Simulation summary

At the DD-PBE0 level, O at an interstitial site in amorphous In-Ga oxide (In:Ga = 3:1 at. ratio) (at a site where it rests at charge 0 as a peroxide ion, with O bonded to In at 2.18 Å, In at 2.20 Å, In at 2.37 Å, and O bonded to Ga at 2.14 Å, In at 2.19 Å) (remark: a learned potential made the glass; not checked against measurements, and a related check on crystals missed; one site in one model) shows a transition level ε(0/2−) measured down from the CBM of 0.81 eV and a transition level ε(0/2−) measured from the VBM of 2.21 eV.
At the PBE0-D3(BJ) level, the gas-phase reaction Ca(C5Me5)2 → Ca(C5Me5) + C5Me5 shows a minimum Ca-C distance to the leaving ligand in the reactant of 2.589 Å, a longest Ca-C(leaving ligand) distance in the reactant geometry of 2.592 Å, a cumulative Wiberg-Mayer bond order of the leaving ligand to the remaining fragment of 0.34, a q_Bader(leaving ligand) in the reactant of -0.73 e and a vertical bond dissociation energy, electronic energy only of 368 kJ/mol.
According to rev-vdW-DF2, OH adsorbed on Si/Ti-terminated Ti5Si3(0001) (remark: the program warned about an electronic state) has an adsorbate net charge from Bader charge analysis of -0.72 e, a ΔΦ upon adsorption (1 adsorbate per 1.44 nm²) of -0.35 eV and an ω_max of the adsorbate (harmonic) of 3648 cm-1.
At the DFT (r2SCAN) level, a defect pair of a Mg atom occupying a Si lattice site and a N vacancy (Mg_Si–V_N) in β-silicon nitride (charge -1, on the N site with 3 Si at 1.73 Å, atom: Si with 3 N at 1.74 to 1.77 Å, 1.6 Å from the defect) (remark: the vacancy's electrons may be shared out unevenly) shows a net Bader charge on Si in the ground state of 2.23 e and a change in Si Bader charge relative to the perfect crystal of -0.85 e.
At the r2SCAN ΔSCF on r2SCAN+rVV10 geometries level, a Ru atom (bonded to 6 C, and to 3 W of the surface) of intact adsorbed RuCp2 on clean W(110) (adsorption density 0.88 nm⁻²) (remark: its lab check passed, but had no case like this; partly dissociated, with a bond stretched by over 18%; its calibration, in a metal, may not carry over; less sure for a transition metal in a compound) shows a Ru 3d5/2 BE (vs. E_F, one-point calibration to experiment) of 279.99 eV.
At the rev-vdW-DF2//r2SCAN+rVV10 level, the reaction Si3H8(g) → SiH(SiH3)2* + H* (dissociative adsorption) at neighbouring atoms of two dimers in one row (bare Si and bare Si) on bare Si(001)-2×1 surface (A = 2.36 nm² per surface cell) (remark: not checked against measurements; a state with two lone dangling bonds may have a lower, spin-polarized form) shows a reaction energy ΔE, separated reactants → product of -2.18 eV.
At the r2SCAN+rVV10 level, isolated Na atom on suspended pristine bilayer SiO2 (hexagonal) (at the energy maximum along the penetration reaction coordinate) shows a magnitude of z relative to the sheet midplane of 0.00 Å, a net Bader charge of Na of 0.63 e, a Na magnetic moment (Hirshfeld) of 0.25 μ_B, a total magnetic moment of 1 μ_B, a closest Na–O distance of 2.71 Å and a closest Na–Si distance of 3.21 Å.
At the r2SCAN+rVV10 level, a free-standing (010) film of 6 cation layers cut from monoclinic (P21/c) ZrO2 (2×1 cell, bare) (remark: not checked against measurements) shows a mean cation q_Bader (cation layer 1 from the surface, two-face average) of 2.62 e, a mean cation q_Bader (cation layer 2 from the surface, two-face average) of 2.66 e and a mean cation q_Bader (cation layer 3 from the surface, two-face average) of 2.67 e.
At the a collision-limit estimate on r2SCAN-D4//PBE0-D3(BJ) level, the gas-phase reaction MoF5(OEt) → MoF5 + OEt (remark: not checked against measurements) shows a log10 of the upper-bound first-order rate constant (s⁻¹) in the high-pressure limit at 200 °C of -11.9, a log10 of the upper-bound first-order rate constant (s⁻¹) in the high-pressure limit at 300 °C of -6.3 and a log10 of the upper-bound first-order rate constant (s⁻¹) in the high-pressure limit at 400 °C of -2.4.
According to optB88-vdW//rev-vdW-DF2, the reaction SiClF* → SiF* + Cl* on Si-terminated TaSi2(10-12) (remark: the same calculation in rev-vdW-DF2 missed its lab check; the saddle is mainly another motion than the bond's breaking) has a forward activation barrier from the adsorbed reactant of 0.33 eV.
According to DFT-LDA, anatase TiO2 with 3 Ga for Ti and 1 interstitial Ga in 12 formula units (lowest arrangement found, stress-free, space group P1, the ideal anatase cell's axes a ≤ b, single domain at 0 K and fixed strain) (remark: the same calculation in r2SCAN+rVV10 missed its lab check) has an average static dielectric constant of 33.4, an ε_s along a of 41.4, a b-axis static k value of 36.4 and a static permittivity ε_c of 22.4.
At the DFT (r2SCAN) level, PdAsSe (space group P2_13) shows a lattice constant a of 6.143 Å. In experiments on it, a = 6.092 Å.
At the DFT (r2SCAN) level, a Zn atom (neighbours O at 1.89, 1.94 and 2.16 Å; H at 1.82 Å; nearest metal Zn at 2.83 Å; 1.82 Å from the defect) at an O vacancy holding two H (charge 0; as two H on metals; the missing O was bonded to 1 In and 3 Zn; nearest metals Zn at 1.9 Å, In at 2.0 Å, Zn at 2.1 Å, Zn at 2.9 Å and Zn at 3.1 Å) in InGaZnO4 in a low-density amorphous state at 4.75 g/cm³ (remark: such values missed their lab check; a learned potential made the glass) shows a ⁶⁷Zn quadrupole coupling constant (C_Q) of -29.7 MHz and a quadrupole asymmetry parameter η of 0.51.
At the r2SCAN+rVV10 level, the band of the O-H stretch of OH bonded to Hf (the 2nd highest in wavenumber of 3 such; one mode per cell) at the reacting site before the step Hf-O-H* + SiH3(NiPr2) → Hf-O-SiH3* + HNiPr2 (earlier: HfCl4 binds at O-H and loses Cl as HCl, then H2O replaces the grafted group's Cl with OH, releasing HCl (three times)) on α-cristobalite SiO2(101) with 4.9 single silanols per nm² (1.6 nm² cell) (remark: such values missed their lab check in r2SCAN+rVV10) shows a band position (harmonic approximation) of 3852 cm-1, a Morse estimate of the anharmonic vibrational wave number of 3667 cm-1 and a harmonic frequency of the deuterated isotopologue (D replacing H) of 2806 cm-1.
At the r2SCAN+rVV10 level, Hf-substituted Al0.75Sc0.25N in the rocksalt structure (cation-site occupancy: 12.5% Hf, 4.17% compensating vacancies) (fully relaxed, single Al28Sc12Hf6N48 SQS) shows a mean Bader charge on Al atoms of 2.52 e, a mean Bader charge on Sc atoms of 1.89 e, a mean Bader charge on Hf atoms of 2.38 e and a mean Bader charge on N atoms of -2.24 e.
At the HSEsol level, a Cd atom occupying an Al lattice site (Cd_Al) in sapphire (alumina) (lowest-energy configuration for each charge state) (remark: the supercell may bias an open shell's anisotropy; not checked against measurements) shows an algebraically smallest eigenvalue of P_ij, the elastic dipole tensor, in the 0 charge state (positive if the crystal expands) of 13.8 eV, a P_2 (q = 0), elastic dipole tensor eigenvalue with P_1 ≤ P_2 ≤ P_3 (positive for expansion) of 18.0 eV and a largest principal value of the elastic dipole tensor in charge state 0 (positive for lattice expansion) of 20.6 eV.
According to hybrid DFT (HSE06), C in an interstitial position (C_i) in m-hafnium oxide (total magnetic moment 1 μB for q = +1 and 0 μB for q = 0) (remark: such energies were too low in their lab check) has a classical (Franck-Condon) emission energy for radiative electron capture at charge +1 of 0.54 eV and an E_abs for electron photoemission to the conduction band from q = 0 (vertical) of 3.54 eV.
According to r2SCAN + spin-orbit coupling, A15 Nb3Pt (space group Pm-3n) (r²SCAN geometry) (remark: the lattice has imaginary phonons at 295 K in one or more functionals) has a ballistic conductance per unit area across the (001) plane of 0.393 ×10¹⁵ S/m², a ballistic conductance per unit area across the (110) plane of 0.413 ×10¹⁵ S/m² and a ballistic conductance per unit area across the (111) plane of 0.424 ×10¹⁵ S/m².
At the PBE0-D3(BJ) level, the gas-phase reaction MoF4 + NH3 → MoF3(NH2) + HF (remark: not checked against measurements; the saddle lies below the separated products; the barrier from the reactants' complex may be much higher) shows a one-step activation enthalpy at 298 K relative to the separated reactants of 13.3 kJ/mol and a single-step activation entropy from isolated reactants at T = 298 K, p = 1 bar of -133 J/(mol K).
At the rev-vdW-DF2 level, gaseous AlC6H16NO in the saturated vapor over solid Al2(C4H10NO)2(Me)4 (C4H10NO has SMILES CNCCC[O-]) (molecular crystal, space group P21/c, 2 formula units per primitive cell) (remark: this method missed its lab check on differences between like compounds; melting and decomposition are ignored; this method overstates metal-organics' vapor pressures, on average over tenfold; this functional's sublimation energies depend on the pseudopotentials) shows a mole fraction at the temperature giving a vapor pressure of 1 Torr of 0.93.
At the PBE0-D3(BJ)/SMD//B3LYP-D4 level, the aqueous cleavage of the Si-O bond of Si(OH)2F-OSi(OH)3 (a cluster model of SiO2) by HF (3 further explicit waters, etchant at 1 mol/L, associative path) (remark: this method missed its lab check) shows a Gibbs free energy barrier at 25 °C (largest rise from the reactants or any preceding minimum) of 42.0 kJ/mol and a base-10 logarithm of the per-bond Eyring rate in s⁻¹ at 25 °C and an etchant concentration of 1 mol L⁻¹ of 5.4.
At the CCSD(T)//ωB97X-D3(BJ) level, the gas-phase dissociative electron attachment e⁻ + NiCpH → NiCp + H⁻ (remark: not checked against measurements) shows a 0 K thermochemical threshold energy of 2.04 eV.
According to ωB97M(2)//PBE0-D3(BJ), the gas-phase reaction Ir(dmap)3 + H2O → Ir(OH)(dmap)2 + Hdmap (dmap: 1-dimethylamino-2-propoxo) (remark: not checked against measurements; the saddle lies below the separated products; the barrier from the reactants' complex may be much higher) has a one-step activation enthalpy at 298 K relative to the separated reactants of 14.4 kJ/mol.
At the r2SCAN-D4/SMD//B3LYP-D4 with no outer waters level, the aqueous conversion of [VO2(H2PO4)(H2O)3] (distorted octahedral, singlet, ligand bound by 1 phosphoryl O, protonated at phosphoryl O ×2) to [VO2(H2PO4)(H2O)2] (trigonal bipyramidal, singlet, ligand bound by 1 phosphoryl O, protonated at phosphoryl O ×2) (balanced by liquid water; ligand, in any protonation state: phosphate) (remark: not checked against measurements) shows a ΔG°(25 °C) of -7.8 kJ/mol.